DFT results

Task: estimate the GGA-PBEsol result for rhombohedral InGa3AlN5 (R3m) ((0001) biaxial strain, ε = -1.6%).
Answer: calculated electronic band gap 0.7 eV

Task: estimate the evGW@r²SCAN result for orthorhombic Rb2PdF3Br (Amm2).
Answer: calculated electronic band gap 6.1 eV

Q: What does BLYP give for monoclinic ZnAl3 (C2/m)?
A: The calculated electronic band gap is 0.0 eV.

Task: estimate the PBE0 result for monoclinic AgCuGa2Te2S2 (C2).
Answer: calculated electronic band gap 1.7 eV

Q: What does AM05 give for tetragonal BaTiS3 (P4mm)?
A: The calculated electronic band gap is 0.0 eV.
Measurements on BaTiS3 (quasi-1D hexagonal, P63cm) find a band gap of 0.28 eV (optical absorption).

Q: What does HISS give for HfV2S2Se3Te (Cm)?
A: The calculated electronic band gap is 0.0 eV.

Task: estimate the B1WC result for BeZnSe2 (P-4m2).
Answer: calculated electronic band gap 3.4 eV

Task: estimate the BLYP+D3 result for orthorhombic Cl (Cmce) (P = 2 GPa).
Answer: calculated electronic band gap 1.9 eV

Task: estimate the r2SCAN meta-GGA result for monoclinic Mg2BeS3 (Cc) (+3% [010]/[001] shear strain).
Answer: calculated electronic band gap 3.8 eV

Task: estimate the PBEsol+DMFT result for monoclinic Cu2CrScO4 (P2/m) (lattice fixed to that of Cu2CrGaO4).
Answer: calculated electronic band gap 1.8 eV

Q: What does HISS give for cubic TaNbWMo (F-43m)?
A: The calculated electronic band gap is 0.0 eV.

Q: What does PBEsol+DMFT give for Ti2Mg (I4/mmm)?
A: The calculated electronic band gap is 0.0 eV.

Q: What does HSE06 hybrid DFT give for orthorhombic Rb2TlPO4 (Imm2)?
A: The calculated electronic band gap is 5.1 eV.

Q: What does DD-RSH-CAM give for rhombohedral ScCd2BiO6 (R3)?
A: The calculated electronic band gap is 3.6 eV.

Task: estimate the r2SCAN meta-GGA result for trigonal CaAg2S2 (P-3m1).
Answer: calculated electronic band gap 1.3 eV

Task: estimate the HSE06 hybrid DFT result for trigonal NbMo2Se2Te4 (P3m1) (P = 3 GPa).
Answer: calculated electronic band gap 0.0 eV